Compound; Space group; Theory; Remark; Result; experiment
Hg2RhTaO6; R32; DFT-HSE06; -; calculated E_g^dir 1.82 eV; -
monoclinic NdMnReO6 (neodymium manganese rhenium oxide); Pc; r²SCAN+U; 4f moments left out; "largest atomic magnetic moment 4.04 μ_B; saturation magnetisation μ_0M_s 0.00 T; E(lowest non-FM order) − E(FM) -24.6 meV per magnetic atom"; -
hexagonal Li2O2; P63/mmc; r²SCAN+rVV10; -; total magnetic moment per atom 0.00 μB/atom; -
trigonal Na2ThN2 (sodium thorium nitride); P-3m1; DFT-r2SCAN; -; "volumetric mass density 6.44 g/cm³; atomization energy per atom 4.40 eV atom⁻¹"; -
CoO; P63/mmc; r²SCAN+U+rVV10; -; mean atomic volume 9.6 Å³/atom; CoO (Fm-3m): volume = 9.65 Å³/atom (diffraction)
hexagonal Th7Os3 intermetallic; P63mc; DFT-r2SCAN; -; total magnetic moment per atom 0.00 μB/atom; -
rhombohedral CuTaS2 (copper tantalum sulfide); R3m; DFT-r2SCAN; -; mean atomic volume 16.2 Å³/atom; -
Li2GeTeO6; R3; DFT-PBE; -; "volumetric mass density 5.26 g/cm³; atomization energy per atom 4.30 eV atom⁻¹"; -
tetragonal Ra2SrTe6 (radium strontium telluride); I422; r²SCAN+rVV10; -; calculated electronic band gap 0.82 eV; -
orthorhombic RbTlNi3S4 (rubidium thallium nickel sulfide); Fmm2; Slack's formula on r²SCAN+rVV10's elastic constants; -; κ_L (Slack, 300 K) 0.7 W m⁻¹ K⁻¹; -
tetragonal Ta5RuB4 (tantalum ruthenium boride); P4/m; DFT-PBE; -; total magnetic moment per atom 0.00 μB/atom; -
triclinic Cl2Hg3S; P-1; r²SCAN+rVV10; -; mean atomic volume 26.2 Å³/atom; -